Compound; Symmetry; Case; Theory; Remark; Result; experimental value
β-GaSe; -; 2D slab, thickness 1 layer; r2SCAN+D4; -; direction-averaged hole mass m_h (harmonic mean) 2.702 m_e; -
GaInZn2Sc2O8; Cm; -; HSE06; doubtful: it includes the strain energy of another functional's geometry; ΔH_mix relative to ScZnInO4 (R3m) and ScZnGaO4 (R3m) -4.199 meV atom⁻¹; -
GaAs(11-20) slab; P63/mmc; 5.6 Å thick film; PBE; -; "average nearest-neighbor distance ⟨d_NN⟩ 2.530 Å; slab thickness d between the centres of the outermost atoms 4.436 Å; shortest interatomic contact 2.493 Å"; -
Ta2YLaO8; C2; neutral copper interstitial, supercell of 24 atoms; PBE; -; "net μ_spin per cell 1 Bohr magnetons; largest local spin magnetic moment μ_spin 0.060 Bohr magnetons"; -
zinc-blende CuI; -; tellurium dopant on an iodine site, 1 out of 16; LDA; doubtful: it includes the strain energy of another functional's geometry; substitution energy 0.88 eV; -
L10 PtNi(110) slab; P4/mmm; 3.8 Å thick film; PBE; -; "density of electronic states g(E) within roughly 0.2 eV on either side of the Fermi level 1.548 states/eV per atom; spin polarisation near the Fermi level -61.12 %; largest local spin magnetic moment μ_spin 0.863 Bohr magnetons"; -
Nb2TaHf2N5; Imm2; -; PBE; -; theoretical energy band gap 0.00 eV; -
In2GaAs3; P3m1; (11-20) surface, 8.4 Å film; PBE; -; ionization energy 4.93 eV; -
Mo2W2NbTa(010) slab; Amm2; 6.8 Å thick film; PBE; -; workfunction 4.77 eV; -
SnGe(100) slab; Fmmm; 5.5 Å thick film; PBE; -; "average nearest-neighbor distance ⟨d_NN⟩ 2.694 Å; slab thickness d between the centres of the outermost atoms 2.770 Å; shortest interatomic contact 2.534 Å"; -
Cr2NCl(11-20) slab; P3m1; 4.7 Å thick film; PBEsol; doubtful; ionization energy 4.57 eV; -
InSe; R3m; 2D slab, thickness 1 layer; LDA (VWN); -; theoretical energy band gap 1.52 eV; InSe (R3m): band gap 1.39 eV (nanostructure, 7 layers, 300 K, Photoluminescence)
BiSbBr6; C2; -; PBE+D3(BJ); -; average volume per atom 34.7 Å3/atom; -
WSiC2(11-20) slab; P63mc; 6.2 Å thick film; PBEsol; -; ionization energy 4.96 eV; -
ZnMg2O3(10-10) slab; P-3m1; 7.7 Å thick film; rigid-ion Morse (force field); -; specific surface energy 2.77 J/m²; -
anatase (TiO2); -; -; HSE06; -; theoretical energy band gap 3.57 eV; band gap 3.4 eV
AgP2; P21/c; (001) surface, 7.2 Å film; PBE+D3; doubtful: the gap is so narrow that the bands may be crossed or inverted; theoretical lowest direct bandgap 0.128 eV; -
Al2O3; R-3; (11-20) surface, 7.2 Å film; PBEsol; -; ionization energy 7.29 eV; -
NbTa; Pm-3m; -; PBE; -; "density of electronic states g(E) within roughly 0.4 eV on either side of the Fermi level 1.369 states/eV per atom; isotropic shear modulus μ (Hill approximation) 49.90 GPa; Young's modulus (Voigt–Reuss–Hill average) 137.3 GPa; enthalpy of mixing ΔH_mix with respect to pure Im-3m niobium and Im-3m tantalum -2.304 meV atom⁻¹; Hill-averaged Poisson ratio 0.375; longitudinal wave velocity of the polycrystalline aggregate 4.472 km/s"; -
ε-Mn(0001) slab; -; 16.1 Å thick film; LDA; doubtful; workfunction 5.02 eV; Mn (I-43m): work function 3.9 eV (polycrystal, preferred literature value)
ScInCu2O4(11-20) slab; P-3m1; 8.1 Å thick film; r2SCAN; -; specific surface energy 1.13 J/m²; -
HfSiO4; I41md; -; PBEsol; -; E_f -3.07 eV per atom; HfSiO4 (I41/amd): formation enthalpy -2050 kJ/mol (powder, 298 K, drop solution calorimetry)
LiFe6Ge4; R-3m; (0001) surface, 19.2 Å film; PBEsol; doubtful; "density of electronic states g(E) within roughly 0.2 eV on either side of the Fermi level 0.816 states/eV per atom; spin polarisation near the Fermi level -37.23 %"; -
Al4ZnMgO8; F-43m; neutral oxygen-site vacancy (next to 3 Al and 1 Zn), 28-atom host supercell, chemical potentials taken from the elemental phases; PBEsol; -; E_f 5.86 eV; -
BiCuO3; R-3c; -; SevenNet-l3i5 (machine-learned potential); -; E_f -0.75 eV per atom; -
GeSb2S4; -; 2D slab; PBE0@PBE; -; "theoretical max. energy gap near E_F 1.190 eV; theoretical HOMO-LUMO gap 1.190 eV"; -
fluorite-type CoSi2; Fm-3m; (110) surface, 7.5 Å film; PBEsol; -; "average nearest-neighbor distance ⟨d_NN⟩ 2.289 Å; slab thickness d between the centres of the outermost atoms 5.696 Å; shortest interatomic contact 2.287 Å"; -
AlIn3NP3; Amm2; germanium dopant on an aluminum site, 25% Ge substitution; PBE; -; "unit-cell edge length a 3.968 Å; b-axis length 7.976 Å; c 11.27 Å; average distance from the impurity site to the 4 nearest atoms 2.355 Å; volume change per atom 0.504 %"; -
Ni3PtSi4; Pm; palladium dopant on a nickel site (site 3 of 3), 16.7% Pd substitution; PBE; -; density of electronic states g(E) within roughly 0.4 eV on either side of the Fermi level 0.313 states/eV per atom; -
Zn2STe; P3m1; -; PBEsol; -; "isotropic shear modulus μ (Hill approximation) 26.91 GPa; Young's modulus (Voigt–Reuss–Hill average) 70.19 GPa; stiffness matrix element C11 96.77 GPa; stiffness matrix element C12 42.70 GPa; stiffness matrix element C13 34.82 GPa; stiffness matrix element C33 120.5 GPa"; -
La2O3; C2/m; chlorine dopant on an oxygen site (4-fold site), (10-10)-oriented, in-plane biaxial strain of -2.4%, 1 of 24 sites doped; MACE-MPA-0 (machine-learned potential); -; substitution energy 3.05 eV; -
tetragonal LaOBiS2; -; -; r2SCAN; -; theoretical lowest direct bandgap 1.100 eV; band gap 1.0 eV (tetragonal layered, CeOBiS2 type, powder, diffuse reflectance)